DFT results

| compound | symmetry | system | method | remark | result | expt. |
|---|---|---|---|---|---|---|
| ordered Sn2.5Si1.5C | Cm | - | PBE | - | ΔH_f 0.44 eV/atom | - |
| rhombohedral perovskite GaLaO3 | - | -1.2% biaxial strain parallel to (0001) | WC | - | calculated energy gap 3.44 eV | unstrained GaLaO3 (orthorhombic perovskite, Pnma): band gap 4.4 eV |
| Sn2GeSiO8 | Cmmm | - | SevenNet-l3i5+D3(BJ) (machine-learned potential) | - | Voigt–Reuss–Hill shear modulus 113.6 GPa; E_Hill 289.8 GPa | - |
| SnNiCu2 | F-43m | - | PBE | - | volume 14.1 Å³/atom | SnNiCu2 (Fm-3m): volume 13.26 Å³/atom (diffraction) |
| LaCu2Ge2 | I4/mmm | - | PET-OMat-S (machine-learned potential) | - | ΔH_f -0.57 eV/atom | - |
| SiC | P3m1 | - | PBEsol | doubtful: it includes the strain energy of another functional's geometry | ΔH_f 0.27 eV/atom | SiC (phase not stated): formation enthalpy -65.3 kJ/mol (298 K, marked uncertain) |
| Sc2YN3 | Immm | - | PBEsol | - | volume 12.2 Å³/atom | - |
| ZnSiN2 | P3m1 | +2% biaxial strain parallel to (11-20) | PET-MAD-S 1.6 (machine-learned potential) | - | strain energy E_s 9.974 meV per atom; ⟨σ_∥⟩ (tension positive) 7.372 GPa | - |